Relaxed structures from a DFT study of Na on Si's site in ZrSiO4 (I41/amd)

They can include metastable forms and reference structures, such as a clean host or a free molecule. Learned potentials proposed many of the starting structures, and made any amorphous part.

A periodic cell (NaO64Si15Zr16, charge -3), relaxed in r2SCAN with forces of up to 0.17 eV/Å left:
96
Lattice="6.6226 -6.6226 5.988 6.6226 6.6226 5.988 -6.6226 -6.6226 5.988" pbc="T T T"
O 0.336 0.261 0.772
O -1.188 -1.547 2.641
O 1.261 -1.647 2.692
Si 0.02 -1.625 3.718
Zr 3.212 1.664 3.806
O 3.341 -2.875 4.193
O 3.34 -0.44 4.162
O -0.012 -2.862 4.779
O -0.004 -0.437 4.82
Zr 0.021 -4.954 5.236
Si 3.325 -1.642 5.238
O -4.448 -4.866 5.595
O -2.054 -4.962 5.693
O 2.111 -4.967 5.686
O 4.539 -5 5.664
O 4.558 1.661 5.695
O 2.112 1.668 5.822
O 2.095 -1.634 6.291
O 4.527 -1.621 6.314
Zr 6.645 5.009 6.618
Si -3.306 -4.953 6.741
Zr 6.63 -1.766 6.673
Zr 0.004 -1.637 6.702
Si 3.341 -4.951 6.755
Si 3.37 1.666 6.793
O 6.606 -3.666 6.891
O 0.018 -6.168 7.138
O 0.027 -3.744 7.134
O 6.632 0.427 7.179
O 6.634 2.874 7.174
O -3.346 -6.198 7.769
O 3.381 -6.166 7.825
O -3.325 -3.739 7.808
O 3.323 -3.712 7.786
O 3.393 2.9 7.847
O 3.386 0.44 7.856
Zr -3.316 -8.261 8.232
Zr 3.344 -8.243 8.231
Na 6.444 -5.2 8.229
Si -0.001 -4.955 8.23
Zr 3.329 -1.659 8.235
Si 6.641 1.651 8.229
O -1.213 -8.213 8.613
O 1.248 -8.197 8.617
O -1.232 -1.772 8.572
O 1.227 -1.686 8.607
O 5.393 -1.672 8.684
O 7.852 -1.687 8.66
O -1.227 -4.967 9.278
O 1.216 -4.96 9.292
O 5.428 1.663 9.322
O 7.85 1.667 9.328
O 7.936 -4.934 9.58
Si -0.019 -1.72 9.643
Si 0.016 -8.224 9.672
O 5.235 -4.772 9.681
Si 6.632 -1.655 9.72
Zr 3.337 1.675 9.742
Zr 3.352 -4.943 9.84
Zr 9.957 1.658 9.762
O 3.363 -9.469 10.136
O 3.275 -2.837 10.142
O 3.302 -7.052 10.163
O 9.96 -2.857 10.167
O 3.305 -0.411 10.184
O 9.944 -0.434 10.158
O 0.032 -9.482 10.647
O -0.122 -0.459 10.594
O 0.019 -2.908 10.747
O 0.006 -7.037 10.77
O 6.642 -0.408 10.772
O 6.664 -2.807 10.858
Zr 0.051 -11.595 11.243
Si 3.323 -8.267 11.222
Zr -0.008 -4.982 11.226
Zr 6.622 -4.925 11.208
Si 3.325 -1.649 11.227
Si 9.947 -1.643 11.228
O 2.065 -4.955 11.703
O 4.517 -4.988 11.86
O 2.112 -8.276 12.287
O 4.536 -8.262 12.286
O 2.131 -1.747 12.298
O 11.154 -1.651 12.299
O 4.552 -1.648 12.281
O 8.736 -1.626 12.302
Zr 6.64 -1.639 12.71
Si 3.252 -4.969 12.809
O 6.625 -6.204 13.18
O 6.646 -3.71 13.188
O 3.225 -6.201 13.86
O 3.254 -3.741 13.866
Zr 3.295 -8.297 14.218
Si 6.631 -4.961 14.221
O 7.879 -4.976 15.263
O 5.385 -4.945 15.258

A periodic cell (NaO64Si15Zr16, charge -1), relaxed in r2SCAN with forces of up to 0.26 eV/Å left:
96
Lattice="6.6226 -6.6226 5.988 6.6226 6.6226 5.988 -6.6226 -6.6226 5.988" pbc="T T T"
O -1.26 -1.756 2.738
O 1.195 -1.617 2.72
O 1.43 1.303 3.686
Si -0.029 -1.678 3.79
Zr 3.356 1.593 3.868
O 3.286 -2.908 4.155
O 3.372 -0.496 4.171
O 0.01 -2.917 4.835
O -0.087 -0.517 4.914
Zr -0.01 -4.977 5.235
Si 3.273 -1.693 5.24
O 4.444 -5.054 5.56
O 2.047 -4.956 5.638
O -2.138 -4.957 5.683
O 4.613 1.65 5.723
O -4.629 -5.008 5.8
O 2.176 1.695 5.859
O 2.056 -1.682 6.322
O 4.471 -1.592 6.307
Zr 6.56 -1.615 6.61
Si 3.284 -4.996 6.683
Si -3.335 -5.004 6.781
O 6.256 -3.534 6.799
Zr -0.023 -1.652 6.794
Si 3.433 1.653 6.832
Zr 6.56 5.08 6.861
O -0.004 -6.173 7.135
O 6.648 0.504 7.142
O 0.007 -3.736 7.179
O 6.627 2.952 7.191
O 6.108 -6.086 7.606
O 3.202 -6.229 7.733
O -3.245 -6.227 7.828
O 3.344 -3.774 7.756
O -3.4 -3.779 7.855
O 3.383 0.426 7.885
O 3.42 2.872 7.891
Zr -3.32 -8.291 8.22
Zr 3.292 -8.301 8.235
Si 0.047 -4.967 8.236
Na 7.516 -4.097 8.216
Zr 3.301 -1.664 8.242
Si 6.623 1.699 8.23
O -1.228 -8.207 8.583
O 1.219 -8.175 8.576
O 7.811 -1.756 8.612
O 5.363 -1.588 8.641
O -1.228 -1.582 8.72
O 1.205 -1.584 8.721
O 5.494 -5.479 8.827
O 1.302 -4.961 9.273
O -1.149 -4.942 9.324
O 5.416 1.648 9.329
O 7.856 1.661 9.283
Si 0 -8.163 9.635
Zr 3.438 -5.034 9.601
Si 6.587 -1.684 9.686
Zr 9.936 1.634 9.668
Si -0.009 -1.557 9.816
Zr 3.291 1.635 9.778
O 3.309 -7.092 10.138
O 3.315 -2.904 10.12
O 9.867 -0.462 10.129
O 3.242 -9.526 10.19
O 9.955 -2.892 10.153
O 3.264 -0.452 10.194
O 0.038 -9.42 10.609
O -0.003 -6.98 10.743
O 6.578 -2.971 10.678
O 0 -2.811 10.839
O 6.638 -0.484 10.782
O -0.032 -0.359 10.948
Si 3.292 -8.295 11.235
Zr 6.813 -5.064 11.198
Zr 0.085 -4.887 11.224
Si 3.269 -1.701 11.226
Si 9.917 -1.677 11.218
Zr -0.101 -11.404 11.271
O 4.613 -5 11.505
O 2.154 -4.965 11.62
O 2.075 -8.259 12.299
O 4.508 -8.343 12.324
O 2.064 -1.66 12.33
O 4.517 -1.699 12.26
O 8.687 -1.729 12.265
O 11.119 -1.661 12.315
Si 3.413 -4.977 12.635
Zr 6.601 -1.675 12.677
O 6.65 -3.722 13.147
O 6.66 -6.179 13.176
O 3.387 -6.195 13.733
O 3.391 -3.764 13.732
Zr 3.308 -8.281 14.218
Si 6.656 -4.936 14.224
O 5.412 -4.935 15.271
O 7.87 -4.943 15.301

A periodic cell (NaO64Si15Zr16, charge -1), relaxed in r2SCAN with forces of up to 0.32 eV/Å left:
96
Lattice="6.6226 -6.6226 5.988 6.6226 6.6226 5.988 -6.6226 -6.6226 5.988" pbc="T T T"
O -1.265 -1.761 2.744
O 1.192 -1.615 2.718
O 1.428 1.372 3.699
Si -0.03 -1.673 3.792
Zr 3.361 1.605 3.873
O 3.294 -2.904 4.158
O 3.348 -0.488 4.173
O 0.01 -2.911 4.84
O -0.072 -0.507 4.91
Zr -0.004 -4.974 5.23
Si 3.272 -1.686 5.242
O 4.443 -5.065 5.557
O 2.048 -4.95 5.638
O -2.135 -4.966 5.674
O 4.615 1.649 5.726
O -4.638 -4.994 5.825
O 2.174 1.686 5.872
O 2.059 -1.685 6.328
O 4.473 -1.573 6.304
Zr 6.56 -1.626 6.622
Si 3.286 -4.996 6.685
Si -3.32 -5.001 6.779
O 6.224 -3.538 6.792
Zr -0.021 -1.649 6.792
Si 3.436 1.651 6.836
Zr 6.558 5.077 6.866
O -0.004 -6.169 7.131
O 6.655 0.501 7.148
O 0.004 -3.733 7.179
O 6.627 2.951 7.189
O 6.099 -6.1 7.619
O 3.2 -6.229 7.733
O -3.258 -6.221 7.832
O 3.35 -3.773 7.754
O -3.366 -3.776 7.853
O 3.389 0.428 7.892
O 3.419 2.872 7.893
Na 7.56 -4.284 8.046
Zr -3.323 -8.287 8.225
Zr 3.289 -8.3 8.234
Si 0.049 -4.964 8.235
Zr 3.303 -1.666 8.241
Si 6.623 1.701 8.23
O -1.23 -8.197 8.588
O 1.215 -8.169 8.574
O 7.812 -1.788 8.615
O 5.365 -1.594 8.644
O -1.227 -1.577 8.718
O 1.207 -1.582 8.722
O 5.488 -5.493 8.829
O 1.304 -4.96 9.272
O -1.145 -4.947 9.325
O 5.416 1.652 9.328
O 7.855 1.672 9.285
Si 0 -8.157 9.638
Zr 3.439 -5.034 9.596
Si 6.591 -1.698 9.689
Zr 9.931 1.636 9.671
Si -0.01 -1.557 9.814
Zr 3.297 1.637 9.775
O 3.3 -7.093 10.14
O 3.317 -2.901 10.123
O 9.861 -0.461 10.129
O 3.241 -9.527 10.193
O 9.969 -2.888 10.159
O 3.259 -0.449 10.197
O 0.045 -9.419 10.606
O 6.558 -2.957 10.713
O 0.001 -6.98 10.75
O -0.002 -2.811 10.837
O 6.647 -0.479 10.772
O -0.032 -0.359 10.947
Zr -0.113 -11.4 11.246
Si 3.289 -8.295 11.238
Zr 6.81 -5.047 11.203
Zr 0.087 -4.889 11.226
Si 3.267 -1.698 11.229
Si 9.917 -1.672 11.221
O 4.609 -5.001 11.509
O 2.157 -4.962 11.617
O 2.074 -8.268 12.305
O 4.509 -8.331 12.321
O 2.06 -1.661 12.331
O 4.511 -1.688 12.268
O 8.687 -1.73 12.267
O 11.12 -1.656 12.317
Si 3.41 -4.977 12.639
Zr 6.6 -1.669 12.67
O 6.657 -6.176 13.179
O 6.652 -3.718 13.155
O 3.38 -6.194 13.737
O 3.39 -3.761 13.734
Zr 3.305 -8.288 14.221
Si 6.658 -4.935 14.225
O 5.41 -4.932 15.268
O 7.869 -4.946 15.306

A periodic cell (NaO168Si41Zr42, charge -3), relaxed in r2SCAN:
252
Lattice="-13.2452 0 5.988 -6.6226 -13.2452 0 3.3113 3.3113 14.9701" pbc="T T T"
O -4.507 -8.237 0.303
Si -3.309 -4.966 0.748
O -6.622 -12.947 0.843
O -6.616 -10.229 0.836
O -9.926 -12.822 1.819
O -3.304 -6.185 1.821
O -3.315 -3.747 1.82
Na -6.637 -11.582 2.244
Si -6.621 -4.962 2.236
Zr -3.287 -1.635 2.244
O -7.851 -8.288 2.671
O -5.392 -8.283 2.671
O -5.395 -1.655 2.668
O -1.229 -1.648 2.672
O -12.058 -11.591 3.337
O -7.839 -4.958 3.314
O -5.403 -4.957 3.313
O -7.988 -11.595 3.654
Si -6.621 -8.281 3.725
Zr -9.931 -4.973 3.737
Zr -3.311 -4.967 3.732
Si -6.61 -1.655 3.743
Zr -9.872 -11.591 3.846
O -9.972 -9.474 4.189
O -9.928 -7.043 4.183
O -3.314 -7.039 4.181
O -9.913 -2.885 4.151
O -3.308 -2.894 4.179
O -3.349 -0.462 4.188
O -13.247 -9.496 4.818
O -6.622 -9.453 4.849
O -13.237 -7.06 4.815
O -6.623 -7.042 4.791
O -6.612 -2.878 4.811
O -6.622 -0.442 4.821
O -0.001 -0.482 4.851
Zr -13.25 -11.591 5.238
Zr -6.629 -11.59 5.215
Zr -6.622 -4.972 5.228
Si -9.918 -1.666 5.227
Si -3.32 -1.674 5.25
Si -9.943 -8.263 5.254
Zr -13.243 -4.968 5.255
O -17.734 -11.591 5.629
O -15.324 -11.588 5.685
O -11.199 -11.586 5.726
O -11.147 -4.969 5.662
O -8.711 -4.959 5.666
O -4.534 -4.966 5.664
O -2.088 -4.965 5.666
O -8.741 -11.585 5.861
O -15.322 -8.28 6.299
O -11.16 -8.261 6.331
O -8.728 -8.268 6.332
O -4.518 -8.268 6.332
O -11.129 -1.695 6.291
O -8.698 -1.657 6.297
O -4.538 -1.674 6.327
O -2.105 -1.665 6.329
Zr -13.244 -1.584 6.641
Zr -13.25 -8.29 6.744
Zr -6.624 -8.291 6.724
Si -9.932 -4.958 6.738
Si -3.312 -4.966 6.729
Zr -6.628 -1.651 6.741
Si -16.561 -11.588 6.752
Si -10.001 -11.583 6.817
O -6.634 -6.189 7.148
O -13.244 -3.779 7.145
O -13.247 -10.369 7.178
O -6.635 -10.344 7.193
O -13.244 -6.213 7.171
O -6.632 -3.748 7.154
O -6.625 0.43 7.178
O -0.009 0.413 7.194
O -16.57 -10.358 7.807
O -9.937 -6.178 7.811
O -3.307 -6.183 7.802
O -9.927 -3.743 7.813
O -3.316 -3.748 7.802
O -9.944 0.426 7.805
O -10.015 -10.356 7.881
O -3.393 0.434 7.878
Si -13.254 -11.592 8.249
Si -6.63 -11.587 8.224
Zr -16.578 -8.297 8.234
Zr -9.938 -8.272 8.25
Si -13.246 -4.974 8.225
Si -6.633 -4.972 8.219
Zr -9.956 -1.631 8.231
Zr -3.316 -1.647 8.243
Zr -3.31 -8.277 8.252
O -14.47 -8.276 8.661
O -12.028 -8.274 8.676
O -7.85 -8.268 8.666
O -5.402 -8.27 8.665
O -7.849 -1.664 8.654
O -5.41 -1.662 8.666
O -1.224 -1.663 8.659
O -12.014 -1.648 8.661
O -14.45 -11.59 9.329
O -12.028 -11.588 9.325
O -14.463 -4.979 9.303
O -12.027 -4.981 9.304
O -7.847 -4.97 9.299
O -5.409 -4.972 9.279
O -1.227 1.656 9.308
O 1.222 1.659 9.288
O -18.518 -11.599 9.635
Si -13.256 -8.275 9.736
Si -6.625 -8.277 9.73
Zr -9.94 -4.958 9.726
Zr -3.31 -4.955 9.699
Si -13.244 -1.652 9.714
Si -6.636 -1.657 9.729
Si 0 -1.657 9.722
Zr -16.636 -11.587 9.826
Zr -9.944 -11.581 9.761
O -3.313 -2.856 10.134
O -16.525 -9.472 10.176
O -9.925 -9.487 10.184
O -9.934 -7.049 10.163
O -3.31 -7.048 10.152
O -9.937 -2.892 10.17
O -9.897 -0.458 10.174
O -3.306 -0.428 10.176
O -13.244 -9.488 10.816
O -6.63 -9.5 10.796
O -13.253 -7.056 10.807
O -6.63 -7.053 10.795
O -13.244 -2.893 10.778
O -6.639 -2.878 10.796
O -6.623 -0.444 10.808
O -0.005 -0.439 10.793
Zr -13.256 -11.588 11.216
Si -16.55 -8.26 11.239
Si -9.928 -8.263 11.243
Si -3.313 -8.269 11.235
Zr -13.247 -4.96 11.218
Zr -6.625 -4.968 11.213
Si -9.926 -1.669 11.238
Si -3.309 -1.654 11.231
Zr 0.001 1.655 11.207
O -8.718 -4.969 11.649
O -4.538 -4.88 11.579
O -2.084 -4.881 11.578
O -15.296 -11.589 11.709
O -11.156 -4.973 11.653
O -4.531 1.66 11.662
O -2.091 1.656 11.661
O -17.758 -11.586 11.845
O -15.331 -8.259 12.315
O -11.152 -8.264 12.308
O -8.71 -8.263 12.314
O -4.557 -8.268 12.266
O -11.14 -1.664 12.316
O -8.707 -1.672 12.313
O -4.533 -1.654 12.293
O -2.084 -1.657 12.293
Si -3.31 -4.901 12.643
Zr -13.244 -8.278 12.73
Zr -6.608 -8.279 12.737
Si -9.935 -4.972 12.723
Zr -6.618 -1.655 12.724
Zr 0.004 -1.656 12.717
Zr -13.246 -1.641 12.709
Si -3.31 1.656 12.732
Si -9.873 1.656 12.795
O -6.626 -10.382 13.13
O -13.23 -6.185 13.144
O -6.63 -6.174 13.13
O -13.234 -3.745 13.137
O -6.637 -3.743 13.134
O -0.011 0.43 13.132
O -13.22 -10.364 13.157
O -6.602 0.431 13.155
O -3.312 -6.161 13.598
O -3.309 -3.704 13.736
O -9.934 -10.365 13.797
O -9.937 -6.191 13.796
O -9.933 -3.756 13.796
O -3.311 0.435 13.798
O -16.471 -10.362 13.857
O -9.851 0.425 13.856
Zr -9.926 -8.279 14.235
Zr -3.31 -8.278 14.244
Si -13.233 -4.962 14.209
Si -6.636 -4.961 14.21
Zr -9.93 -1.666 14.232
Zr -3.306 -1.66 14.235
Si -0.01 1.648 14.208
Si -6.6 1.656 14.218
O -14.46 -8.267 14.649
O -12.023 -8.275 14.649
O -5.448 -8.278 14.612
O -12.022 -1.664 14.647
O -5.403 -1.658 14.64
O -1.213 -1.645 14.641
O -7.859 -8.278 14.672
O -7.836 -1.675 14.651
O -14.458 -4.964 15.266
O -12.019 -4.963 15.288
O -7.858 -4.973 15.279
O -5.425 -4.931 15.274
O 1.2 1.617 15.273
O -7.811 1.655 15.295
O -5.382 1.654 15.293
O -1.231 1.66 15.277
Zr -3.31 -5.036 15.618
Si -13.243 -8.277 15.722
Si -6.618 -8.28 15.737
Zr -9.926 -4.979 15.723
Si -6.615 -1.67 15.719
Zr -9.92 1.643 15.719
Zr -3.297 1.662 15.726
O -9.948 -9.495 16.15
O -9.95 -7.062 16.149
O -9.932 -2.895 16.143
O -3.309 -2.845 16.123
O -9.933 -0.468 16.141
O -16.558 -9.498 16.158
O -3.311 -0.412 16.153
O -13.242 -9.502 16.782
O -13.242 -7.05 16.781
O -6.615 -7.05 16.791
O -13.237 -2.876 16.78
O -6.62 -2.883 16.795
O -6.607 -0.444 16.782
Si -9.945 -8.279 17.232
Zr -13.24 -4.966 17.203
Zr -6.598 -4.992 17.219
Si -9.932 -1.677 17.219
Zr -6.609 1.652 17.205
O -11.146 -4.968 17.64
O -8.71 -4.966 17.637
O -11.159 1.569 17.579
O -8.702 1.567 17.58
O -4.52 1.659 17.643
O -15.315 -8.269 18.254
O -11.182 -8.279 18.285
O -11.156 -1.68 18.282
O -8.707 -1.678 18.282
Si -9.931 1.588 18.642
Zr -13.262 -8.279 18.728
Si -9.925 -4.968 18.713
O -13.239 -6.172 19.118
O -13.228 -3.742 19.12
O -6.616 2.86 19.119
O -9.931 2.851 19.592
O -9.932 0.387 19.729
Si -13.23 -4.958 20.198
O -12.028 -1.666 20.629

A periodic cell (NaO168Si41Zr42, charge -1), relaxed in r2SCAN:
252
Lattice="-13.2452 0 5.988 -6.6226 -13.2452 0 3.3113 3.3113 14.9701" pbc="T T T"
O -4.52 -8.262 0.306
Si -3.297 -4.973 0.753
O -6.624 -10.341 0.917
O -9.861 -12.833 1.787
O -3.305 -6.196 1.818
O -3.283 -3.753 1.83
Na -6.685 -12.232 1.986
Si -6.621 -4.971 2.242
Zr -3.339 -1.644 2.255
O -7.843 -8.288 2.665
O -5.397 -8.289 2.66
O -5.41 -1.664 2.669
O -1.192 -1.633 2.664
O -12.033 -11.619 3.327
O -7.841 -4.961 3.318
O -5.401 -4.96 3.316
O -7.937 -11.585 3.505
Si -6.619 -8.284 3.727
Zr -9.92 -4.981 3.742
Zr -3.32 -4.982 3.74
Si -6.628 -1.671 3.744
Zr -9.835 -11.583 3.805
O -9.954 -9.477 4.174
O -3.317 -7.051 4.175
O -9.938 -7.048 4.182
O -9.923 -2.891 4.162
O -3.291 -2.889 4.167
O -3.324 -0.465 4.164
O -13.245 -9.531 4.808
O -6.613 -9.455 4.842
O -13.238 -7.099 4.795
O -6.623 -7.045 4.788
O -6.624 -2.891 4.81
O -6.629 -0.46 4.82
O -0.008 -0.484 4.857
Zr -6.629 -11.57 5.11
Zr -13.232 -11.626 5.233
Si -9.941 -8.273 5.25
Zr -13.24 -5.077 5.217
Zr -6.627 -4.984 5.236
Si -3.308 -1.67 5.244
Si -9.947 -1.692 5.257
O -17.763 -11.53 5.616
O -15.335 -11.602 5.667
O -11.184 -11.597 5.709
O -11.168 -4.98 5.677
O -8.726 -4.961 5.669
O -4.534 -4.956 5.659
O -2.089 -4.959 5.662
O -8.727 -11.584 5.778
O -13.121 -0.08 5.991
O -15.326 -8.298 6.3
O -11.162 -8.287 6.322
O -8.726 -8.273 6.326
O -4.523 -8.265 6.328
O -11.155 -1.805 6.34
O -8.716 -1.67 6.316
O -4.531 -1.671 6.313
O -2.094 -1.666 6.323
Si -16.575 -11.584 6.73
Zr -13.248 -8.374 6.741
Zr -6.626 -8.303 6.731
Si -9.941 -4.973 6.746
Si -3.312 -4.955 6.724
Zr -6.616 -1.671 6.734
Si -9.969 -11.588 6.779
Zr -13.242 -1.995 6.87
O -6.636 -6.195 7.15
O -13.257 -10.417 7.173
O -6.627 -10.346 7.185
O -13.242 -6.318 7.158
O -13.244 -3.949 7.184
O -6.631 -3.757 7.157
O -6.63 0.398 7.171
O -0.003 0.412 7.194
O -16.553 -10.372 7.803
O -9.938 -6.196 7.812
O -3.307 -6.174 7.789
O -9.946 -3.762 7.831
O -3.314 -3.737 7.801
O -10.007 0.401 7.754
O -3.354 0.433 7.848
O -9.983 -10.368 7.855
Si -6.63 -11.586 8.219
Zr -16.567 -8.307 8.233
Zr -9.935 -8.287 8.247
Zr -3.314 -8.265 8.228
Si -6.63 -4.98 8.223
Zr -9.901 -1.65 8.24
Zr -3.309 -1.638 8.241
Si -13.268 -11.634 8.253
Si -13.243 -5.159 8.273
O -14.468 -8.315 8.668
O -12.027 -8.319 8.678
O -7.85 -8.285 8.667
O -5.4 -8.263 8.671
O -7.836 -1.674 8.659
O -5.401 -1.666 8.661
O -1.216 -1.662 8.671
O -12.053 -1.633 8.651
O -14.475 -11.632 9.32
O -12.036 -11.61 9.316
O -14.466 -5.062 9.317
O -12.021 -5.063 9.32
O -7.846 -4.97 9.301
O -5.407 -4.976 9.285
O -1.225 1.661 9.311
O 1.213 1.664 9.31
O -18.577 -11.64 9.472
Zr -9.952 -11.58 9.745
Si -13.252 -8.314 9.742
Si -6.627 -8.275 9.732
Zr -9.925 -4.979 9.738
Zr -3.308 -4.932 9.688
Si -6.617 -1.665 9.733
Si 0.007 -1.651 9.736
Zr -16.68 -11.587 9.781
Si -13.245 -1.673 9.774
O -3.285 -7.018 10.109
O -3.311 -2.84 10.143
O -9.919 -0.467 10.149
O -16.553 -9.482 10.166
O -9.928 -9.496 10.181
O -9.931 -7.061 10.166
O -9.952 -2.892 10.163
O -3.306 -0.415 10.165
O -13.247 -9.518 10.826
O -6.616 -9.49 10.815
O -13.248 -7.088 10.812
O -6.657 -7.047 10.793
O -13.241 -2.929 10.777
O -6.631 -2.884 10.799
O -6.619 -0.453 10.811
O 0.007 -0.431 10.807
Si -16.556 -8.271 11.234
Si -9.932 -8.274 11.244
Si -3.314 -8.22 11.193
Zr -13.243 -5 11.248
Zr -6.623 -4.967 11.217
Si -9.932 -1.667 11.234
Si -3.31 -1.63 11.233
Zr -6.656 1.639 11.223
Zr -0.027 1.662 11.217
O -4.532 -4.859 11.589
O -2.077 -4.848 11.588
O -15.321 -11.595 11.7
O -11.151 -4.976 11.66
O -8.713 -4.963 11.653
O 2.079 1.627 11.651
O -4.543 1.659 11.663
O -2.096 1.664 11.666
O -17.775 -11.58 11.758
O -4.557 -8.12 12.226
O -15.334 -8.272 12.308
O -11.152 -8.274 12.314
O -8.712 -8.272 12.315
O -11.149 -1.663 12.311
O -8.713 -1.664 12.307
O -4.533 -1.628 12.298
O -2.082 -1.627 12.295
Si -3.304 -4.787 12.637
Zr -13.244 -8.3 12.737
Zr -6.622 -8.274 12.729
Si -9.929 -4.967 12.729
Zr -6.617 -1.654 12.728
Zr -0.008 -1.653 12.725
Zr -13.244 -1.633 12.745
Si -3.323 1.667 12.729
Si -9.914 1.66 12.766
O -6.617 -6.174 13.136
O -13.232 -3.75 13.144
O -6.622 -3.739 13.143
O 0.009 0.433 13.148
O -13.247 -10.375 13.173
O -6.606 -10.376 13.161
O -13.234 -6.195 13.151
O -6.63 0.427 13.168
O -3.627 -10.201 13.582
O -3.294 -6.025 13.647
O -16.519 -10.365 13.843
O -9.935 -10.361 13.802
O -9.926 -6.187 13.801
O -9.929 -3.748 13.801
O -3.306 -3.638 13.757
O -9.904 0.438 13.843
O -3.31 0.455 13.808
Zr -3.312 -7.975 14.124
Zr -9.924 -8.276 14.236
Si -13.23 -4.966 14.215
Si -6.62 -4.958 14.215
Zr -9.928 -1.655 14.225
Zr -3.309 -1.629 14.249
Si -6.627 1.648 14.237
Si 0.024 1.644 14.231
O -5.397 -8.264 14.614
O -1.2 -1.633 14.647
O -14.463 -8.284 14.653
O -12.022 -8.291 14.656
O -7.832 -8.283 14.656
O -12.015 -1.658 14.659
O -7.844 -1.667 14.655
O -5.407 -1.642 14.652
O -14.453 -4.962 15.275
O -12.014 -4.966 15.291
O -7.841 -4.963 15.284
O -5.401 -4.95 15.277
O 1.248 1.576 15.305
O -7.838 1.652 15.327
O -5.403 1.65 15.306
O -1.203 1.657 15.301
Si -13.244 -8.285 15.726
Si -6.595 -8.273 15.72
Zr -3.304 -5.053 15.699
Zr -9.919 -4.977 15.717
Si -6.623 -1.661 15.725
Zr -9.943 1.67 15.716
Zr -3.312 1.664 15.716
O -9.933 -9.503 16.144
O -9.934 -7.068 16.147
O -9.932 -2.878 16.148
O -3.307 -2.861 16.137
O -16.574 -9.48 16.163
O -9.925 -0.429 16.165
O -3.31 -0.416 16.161
O -13.25 -9.502 16.806
O -13.236 -7.055 16.783
O -6.624 -7.051 16.779
O -13.225 -2.869 16.796
O -6.622 -2.878 16.799
O -6.632 -0.439 16.797
Si -9.925 -8.288 17.228
Zr -13.234 -4.966 17.201
Zr -6.601 -4.991 17.215
Si -9.93 -1.66 17.216
Zr -6.617 1.652 17.23
O -11.145 -4.985 17.632
O -8.707 -4.983 17.63
O -4.538 1.661 17.647
O -8.719 1.667 17.684
O -15.331 -8.209 18.241
O -11.165 -8.294 18.282
O -11.142 -1.655 18.301
O -8.718 -1.664 18.301
Zr -13.24 -8.276 18.723
Si -9.924 -5.012 18.698
Si -9.961 1.601 18.698
O -13.244 -6.171 19.111
O -13.224 -3.738 19.134
O -6.672 2.858 19.172
O -9.918 0.467 19.836
Si -13.236 -4.964 20.201
O -12.003 -1.669 20.642
